Calculated properties

When Sr(IO3)2 (P-1) is measured, the volume is 16.06 Å³/atom (296 K, diffraction). At the DFT (PBE) level, Sr(IO3)2 in C2/c shows a volume per atom of 17.9 Å³ per atom.

According to DFT (r2SCAN), Li5CoN2 in Pmmm has a calculated density of 2.38 g/cm3 and an E_coh of 3.16 eV per atom.

At the DFT (r2SCAN) level, NiAs-type VP shows a net magnetization of 0.00 Bohr magnetons per atom.

At the r²SCAN+rVV10 level, CeTeCl in No. 129 shows a volume per atom of 27.6 Å³ per atom.

According to r²SCAN+rVV10, PdAu2Cl4 (palladium gold chloride) in No. 2 has a formation enthalpy of -0.47 eV per atom.

At the r²SCAN+rVV10 level, RbCoCl3 (rubidium cobalt chloride) in No. 123 shows a calculated bandgap energy of 1.17 eV.

Experimentally, Na2Si2O5 (amorphous) has a density of 2.486 g/cm³. According to DFT (PBEsol), Na2Si2O5 in No. 37 has a calculated density of 2.43 g/cm3.

At the DFT (r2SCAN) level, SrMnO4 (strontium manganese oxide) in No. 141 shows a maximum magnetic moment on an individual atom of 0.81 μB, a magnetization of 0.13 T, a Fermi-level spin polarization magnitude of 100 % and a ferromagnetic stabilization energy relative to the lowest competing magnetic order of 19 meV per magnetic atom.

When SnSe (Pnma) is measured, the density is 6.18 g/cm³ (theoretical (fully dense) density) and the cohesive energy is 619 kJ/mol, or 3.21 eV per atom (heats of formation). According to r²SCAN+rVV10, rock-salt SnSe has a calculated density of 6.13 g/cm3, a decomposition energy (negative if stable) of 40 meV per atom, an E_coh of 3.52 eV per atom and a total DOS at the Fermi energy of 0.01 per eV per atom.

In the lab, PaF5 (tetragonal, I-42d) shows a density of 6.28 g/cm³. At the r²SCAN+rVV10 level, PaF5 (protactinium fluoride) in No. 125 shows a calculated density of 7.64 g/cm3, a decomposition energy (negative if stable) of -191 meV per atom and an E_coh of 5.88 eV per atom.

At the hybrid DFT (HSE06) level, SrHgF2 (strontium mercury fluoride) in No. 166 shows a calculated min. direct gap of 3.47 eV, a calculated density of 4.40 g/cm3 and a decomposition energy (negative if stable) of 169 meV per atom.

According to PET-MAD, by classical dynamics at 300 K, intermetallic LuAuSn in No. 216 (temperature: 1200) has a linear expansion coefficient α at room temperature from uMLIP molecular dynamics of 11.7 ppm/°C.

According to hybrid DFT (HSE06), NaLi3(NH2)4 in I-4 has a calculated bandgap energy of 4.12 eV.

According to r²SCAN+rVV10, intermetallic Ca2Pd2Ga in No. 15 has a calculated bandgap energy of 0.00 eV.

At the r²SCAN+U level, Li2CoBO4 in I-4 shows a net magnetization of 0.00 Bohr magnetons per atom.

At the hybrid DFT (HSE06) level, Li5V3O8 (lithium vanadium oxide) in No. 5 shows a Heyd–Scuseria–Ernzerhof (HSE06) energy gap E_g of 1.88 eV.

According to DFT (r2SCAN), Zr3C2 (zirconium carbide) in No. 70 has a volume per atom of 15.7 Å³ per atom.

According to DFT (r2SCAN), intermetallic FeBe4Zn in No. 216 has a formation enthalpy of -0.05 eV per atom.

At the r²SCAN+rVV10 level, AgRhP2Se6 in No. 15 shows a calculated density of 5.23 g/cm3, a decomposition energy (negative if stable) of 14 meV per atom and an E_coh of 3.51 eV per atom.

At the DFT (PBE) level, PbSO4 in Cmcm shows a volume per atom of 16.9 Å³ per atom.

According to r²SCAN+rVV10, SrPdCl6 (strontium palladium chloride) in No. 15 has a volume per atom of 24.6 Å³ per atom.

At the DFT (r2SCAN) level, intermetallic HfNi4Al8 in No. 139 shows a volume per atom of 13.7 Å³ per atom.

At the DFT (PBE) level, Sb3AsO6 in P21 shows a formation enthalpy of -1.26 eV per atom.

At the r²SCAN+U level, MnO(OH) in C2/c (remark: the magnetic order is undecided) shows a net magnetization of 1.00 Bohr magnetons per atom.